First-principles data

Q: What does DFT-LDA give for W2Ru (space group P4/mmm)?
A: The theoretical band gap is 0.0 eV.

Task: estimate the r2SCAN meta-GGA result for TaRh2B4 (space group Immm) (under uniaxial strain of -0.75% in the [001] direction).
Answer: theoretical band gap 0.0 eV

Q: What does HSE06 hybrid DFT give for Li3LaBi2 (space group P-3m1)?
A: The theoretical band gap is 0.3 eV.

In the lab, CdS0.6Te0.4 (alloy) shows an optical gap of 1.54 eV (film, direct allowed transition, Tauc plot).
Q: What does optB88-vdW give for Cd5S3Te2 (space group I-4m2) (-1.5% uniaxial strain along [001])?
A: The theoretical band gap is 0.4 eV.

Q: What does r2SCAN meta-GGA give for YCuMnGe2 (space group I-4m2) (-0.75% uniaxial strain along [110])?
A: The theoretical band gap is 0.0 eV.

Q: What does HSE06 hybrid DFT give for MgZnS2 (space group Pmn21)?
A: The theoretical band gap is 3.8 eV.

Task: estimate the HSE06 hybrid DFT result for Cs2TeCl4I2 (space group I4/mmm) (at 4.5 GPa).
Answer: theoretical band gap 1.8 eV

Task: estimate the DD-r²SCANH result for fluorite-type SrBr2.
Answer: theoretical band gap 6.7 eV

Task: estimate the HISS result for GaAlIn2PAs3 (space group Pmm2).
Answer: theoretical band gap 1.8 eV

Experimentally, Pb2SnSe3 (alloy, Fm-3m) has a band gap of 0.1 eV (film, doped, 2 K, infrared Landau-level magneto-spectroscopy).
Q: What does HISS give for Pb2SnSe3 (space group P21/m)?
A: The theoretical band gap is 0.3 eV.

Experiment gives Ga2S3 (monoclinic, Cc) at ambient pressure a band gap of 3.05 eV (single crystal, 300 K, thermoreflectance).
Q: What does DFT-LDA give for monoclinic Ga2S3 (at 4 GPa)?
A: The theoretical band gap is 1.8 eV.

Q: What does DSH give for CsClF2 (space group Pnnm)?
A: The theoretical band gap is 9.4 eV.

Task: estimate the HSEsol+SOC result for BaLu2O3 (space group P-3m1).
Answer: theoretical band gap 0.0 eV

Q: What does HSE06 hybrid DFT give for Cr4N (space group Cmmm) (at 7.5 GPa)?
A: The theoretical band gap is 0.0 eV.

Q: What does HSE12s give for ScPdAg (space group Cmcm) (sheared by +4.5% between the [010] and [100] axes)?
A: The theoretical band gap is 0.0 eV.

Q: What does HSE06 hybrid DFT give for GaAlPSb (space group Pmm2) (biaxially strained by +2% in the (010) plane)?
A: The theoretical band gap is 0.6 eV.

Q: What does HSE06 hybrid DFT give for Ti4RhPd (space group P4/mmm) (biaxially strained by -2% in the (001) plane)?
A: The theoretical band gap is 0.0 eV.

Task: estimate the BEEF-vdW result for Sr3CaN4H2 (space group P1).
Answer: theoretical band gap 0.0 eV

Measurements on unstrained AuSn (B8_1, P63/mmc) find a band gap of 0 eV (a metal, no gap).
Task: estimate the HSE06 hybrid DFT result for δ-AuSn (space group P63/mmc) (+2% uniaxial strain along [1-100]).
Answer: theoretical band gap 0.0 eV

Q: What does DFT-LDA give for Bi2ScAlO6 (space group R3) (biaxially strained by +0.75% in the (0001) plane)?
A: The theoretical band gap is 2.9 eV.

Experimentally, ZrAl3 (tetragonal, I4/mmm) at ambient pressure has a band gap of 0 eV (a metal, no gap).
Q: What does HISS give for cubic ZrAl3 (at 3 GPa)?
A: The theoretical band gap is 0.0 eV.

Task: estimate the HSE06 hybrid DFT result for BaSrCdAs2 (space group Cmc21) (in the BaSrMgAs2 lattice).
Answer: theoretical band gap 1.2 eV

Experimentally, In3AlP4 (alloy, P63mc) has a band gap of 2.05 eV (nanostructure, 300 K, cathodoluminescence).
Task: estimate the HSE06 hybrid DFT result for In3AlP4 (space group R3m).
Answer: theoretical band gap 1.8 eV

Task: estimate the HSE06 hybrid DFT result for MgTaIr2 (space group I4/mmm).
Answer: theoretical band gap 0.0 eV